DFT results

When Fe2(SO4)3 (R-3) is measured, the volume is 12.77 Å³/atom (diffraction). mikasaite (Fe2(SO4)3) was studied in DFT (r2SCAN), where its volume equals 12.9 Å³ per atom.